First-principles data

* BiSbS3 [Cm]: HSE06 calculated max. energy gap near EF 1.213 eV, calculated energy gap between occupied and unoccupied states 1.213 eV
* Al8As7Bi [Pmm2, orthorhombic]: HSE06 calculated max. energy gap near EF 1.157 eV, calculated energy gap between occupied and unoccupied states 1.157 eV
* LiNbO3-type TiFeO3, Mg substituting for Fe (Mg_Fe), site fraction 1/8: PBE calculated max. energy gap near EF 0.869 eV, calculated energy gap between occupied and unoccupied states 0.056 eV
* SnSi5C6 [P31m], neutral C-on-Si antisite (site 2 of 2), 36-atom cell: B3LYP calculated max. energy gap near EF 3.828 eV, calculated energy gap between occupied and unoccupied states 3.828 eV
* gallium aluminum nitride (GaAl3N4) [Pm, monoclinic], C substituting for N (C_N) (site 1 of 4), site fraction 1/16: HSE06@PBE calculated max. energy gap near EF 2.981 eV, calculated energy gap between occupied and unoccupied states 1.218 eV, total spin moment ms of the cell 1 μ_B, max. atomic spin moment ms 0.179 μ_B; vs measured: Al0.75Ga0.25N (alloy, wurtzite, P63mc): band gap 5.25 eV (film, 300 K, deep-UV photoluminescence)
* Mo2S2SeTe [P3m1, trigonal]: HSE06 calculated max. energy gap near EF 0.774 eV, calculated energy gap between occupied and unoccupied states 0.774 eV
* cubic CaF2, S substituting for F (S_F), site fraction 1/16: PBE0 (remark: doubtful: the cells may differ in a second way, such as a distortion that only some of them made, so their differences needn't come from the stated change) calculated max. energy gap near EF 4.223 eV, calculated energy gap between occupied and unoccupied states 3.195 eV; vs measured: undoped CaF2 (Fm-3m): band gap 12.0 eV (approximate value)
* Na6MnCl8 [Fm-3m], neutral Na vacancy, 30-atom cell: PBE calculated max. energy gap near EF 1.632 eV, calculated energy gap between occupied and unoccupied states 0.000 eV
* WSSe, neutral Se vacancy (V_Se) in a sheet, 36-atom host supercell: r2SCAN+D3(BJ)-ATM calculated max. energy gap near EF 1.347 eV, calculated energy gap between occupied and unoccupied states 1.347 eV
* barium strontium titanium oxide (BaSrTi2O6) [R3m, rhombohedral], neutral Ti vacancy (V_Ti) (site 1 of 2), 40-atom host supercell: HSE03 calculated max. energy gap near EF 1.899 eV, calculated energy gap between occupied and unoccupied states 0.000 eV, max. atomic spin moment ms 0.443 μ_B; vs measured: Ba0.5Sr0.5TiO3 (alloy, Pm-3m): optical gap 3.2 eV (film, spin-coated at 8000 rpm on Si(100), annealed 850 C, reflectance Tauc plot)
* cadmium chromium sulfide (CdCr2S4) [I4_1/amd, tetragonal]: HSE06 calculated max. energy gap near EF 1.962 eV, calculated energy gap between occupied and unoccupied states 1.962 eV, max. atomic spin moment ms 3.135 μ_B; vs measured: CdCr2S4 (normal cubic spinel, Fd-3m): ordered moment 3 μB (single crystal, for Cr, 2 K, SQUID magnetometry); CdCr2S4 (spinel, Fd-3m): optical gap 1.6 eV (298 K)
* Al2PAs [R3m, rhombohedral], Hg substituting for Al (Hg_Al) (next to 1 As and 3 P), +4.5% biaxial strain in the (0001) plane (cubic {111}), 1 in 14 substituted: BLYP calculated max. energy gap near EF 1.387 eV, calculated energy gap between occupied and unoccupied states 0.000 eV
* B12AsP [R3m, rhombohedral], neutral B vacancy (V_B) (site 3 of 4), 56-atom host supercell: HSE06@PBE (remark: doubtful) calculated max. energy gap near EF 0.916 eV
* GaAl2P3 [Cm], Zn substituting for Ga (site 2 of 2), 25% Zn: PBE calculated max. energy gap near EF 1.596 eV, calculated energy gap between occupied and unoccupied states 0.000 eV
* Li4Zn4As3P [P-43m, cubic], Al substituting for Zn (Al_Zn), site fraction 1/8: PBEsol calculated max. energy gap near EF 0.855 eV, calculated energy gap between occupied and unoccupied states 0.000 eV
* magnesium zinc oxide (Mg2Zn5O7) [R3m, rhombohedral], Y substituting for Mg (Y_Mg) (site 2 of 2), site fraction 1/6: LDA calculated max. energy gap near EF 0.827 eV, calculated energy gap between occupied and unoccupied states 0.000 eV
* sodium manganese oxide (NaMnO2) [P-1, triclinic], neutral Mn vacancy (V_Mn), 24-atom host supercell: PBEsol calculated max. energy gap near EF 0.480 eV, calculated energy gap between occupied and unoccupied states 0.480 eV
* cubic perovskite SrTiO3: PBEsol calculated max. energy gap near EF 1.798 eV, calculated energy gap between occupied and unoccupied states 1.798 eV; vs measured: band gap 3.2 eV (cubic perovskite)
* InGa3Se3S [P3m1, trigonal]: r2SCAN+D3(BJ) calculated max. energy gap near EF 1.098 eV, calculated energy gap between occupied and unoccupied states 1.098 eV
* CuAu-ordered Ga2PAs, Sb substituting for As (Sb_As), site fraction 1/8: r2SCAN+SOC calculated max. energy gap near EF 1.212 eV, calculated energy gap between occupied and unoccupied states 1.212 eV; vs measured: undoped GaP0.5As0.5 (alloy, F-43m): band gap 2.05 eV
* magnesium zinc oxide (MgZn2O3) [I-4m2, tetragonal], neutral O vacancy (V_O) (next to 4 Zn), 30-atom host supercell: vdW-DF-cx calculated max. energy gap near EF 2.434 eV, calculated energy gap between occupied and unoccupied states 2.434 eV; vs measured: MgZn2O3 (alloy, P63mc): band gap 3.99 eV (film, optical transmission)
* 2H-Si, neutral Li interstitial (Li_i), 36-atom host supercell: GFN1-xTB (tight binding) calculated max. energy gap near EF 0.451 eV, calculated energy gap between occupied and unoccupied states 0.000 eV; vs measured: undoped Si (4-layer polytype, P63/mmc): band gap 1.2 eV (optical transmission)
* PbSb2O6-type CaSb2O6 [P-31m], As substituting for Sb, 1 in 16: PBEsol calculated max. energy gap near EF 2.919 eV, calculated energy gap between occupied and unoccupied states 2.919 eV; vs measured: undoped CaSb2O6 (layered structure, P-31m): band gap 3.6 eV
* lanthanum yttrium aluminum oxide (LaYAl2O6) [R32, rhombohedral], neutral O vacancy (V_O) (6-fold site), 40-atom host supercell: PBE calculated max. energy gap near EF 2.357 eV, calculated energy gap between occupied and unoccupied states 1.682 eV
* Sn3Ge3N8 [R-3m, rhombohedral], neutral Li interstitial (Li_i), 28-atom host supercell: PBEsol calculated max. energy gap near EF 0.459 eV, calculated energy gap between occupied and unoccupied states 0.000 eV
* P, substitutional Sb impurity (Sb_P) in a sheet, in-plane strain εxx = εyy = +0.8%, 12.5% Sb: PBE calculated max. energy gap near EF 0.853 eV, calculated energy gap between occupied and unoccupied states 0.853 eV
* cadmium fluoride (CdF2), isolated sheet: HSE06 calculated max. energy gap near EF 5.909 eV, calculated energy gap between occupied and unoccupied states 5.909 eV
* GeSi7 [P1]: HSE06@PBE calculated max. energy gap near EF 1.164 eV, calculated energy gap between occupied and unoccupied states 1.164 eV
* GeSi3 [P3m1, trigonal], Mg substituting for Si (Mg_Si) (next to 1 Ge and 3 Si), site fraction 1/27: MS2 calculated max. energy gap near EF 0.641 eV, calculated energy gap between occupied and unoccupied states 0.000 eV
* MgSiN2 [R3m, rhombohedral], C substituting for N (C_N) (4-fold site), dopant: C, 7.14%: HSEsol calculated max. energy gap near EF 1.108 eV, calculated energy gap between occupied and unoccupied states 0.000 eV, total spin moment ms of the cell 1 μ_B, max. atomic spin moment ms 0.371 μ_B; vs measured: undoped MgSiN2 (wurtzite-type superstructure, orthorhombic, Pna21): band gap 5.6 eV (powder, X-ray absorption and emission spectroscopy)
* gallium aluminum nitride (Ga2AlN3) [Immm, orthorhombic], Ti substituting for Ga (Ti_Ga), site fraction 1/10: HSEsol calculated max. energy gap near EF 1.581 eV, calculated energy gap between occupied and unoccupied states 1.089 eV, total spin moment ms of the cell 1 μ_B, max. atomic spin moment ms 0.866 μ_B; vs measured: Ga2AlN3 (alloy, P63mc): band gap 4.09 eV (film, photoluminescence peak)
* cadmium magnesium oxide (CdMg4O5) [I-4m2, tetragonal]: HSEsol calculated max. energy gap near EF 3.265 eV, calculated energy gap between occupied and unoccupied states 3.265 eV